First-principles data

Crystal, Space group, Method, Result, lab value
B1 Fe1 W1(2 1 0) slab, Pnma, r2SCAN meta-GGA, work function 4.94 eV, -
α-NaMnO2, C2/m, r²SCAN+U, largest atomic moment 3.32 μB; magnetisation 0.00 T; lead of parallel spins over the best other order -48 meV per magnetic atom, "ordered moment = 2.92 μB (for Mn, neutron powder diffraction)"
Ca2 Fe2 N5 Ta1, C2, r2SCAN meta-GGA, density 5.44 g/cm³; energy above competing phases 100 meV/atom; cohesive energy 5.39 eV/atom, -
Ga2 Mg1 O2, Ibam, "the learned potential PET-MAD, at its own relaxed structure and not DFT's", "volume in a learned potential, at its own relaxed structure 13.79 Å³ per atom; formation energy in a learned potential, at its own relaxed structures -1.527 eV per atom; energy above rivals in a learned potential, at its own relaxed structures 387 meV per atom", -
Ba2ThSnO6, R-3, r2SCAN meta-GGA, energy of formation -3.06 eV per atom, -
B1 Mo1, I41/amd, r2SCAN meta-GGA, net moment 0.00 μB per atom, -
B3 Li2 N1 O4, Pm, AFQMC on cohesion (against r²SCAN), correction by AFQMC to the cohesive energy -0.02 eV per atom, -
WC-type VN, -, r2SCAN meta-GGA, energy of formation -1.36 eV per atom, "VN (face centred cubic, Fm-3m): formation enthalpy = -218 kJ/mol"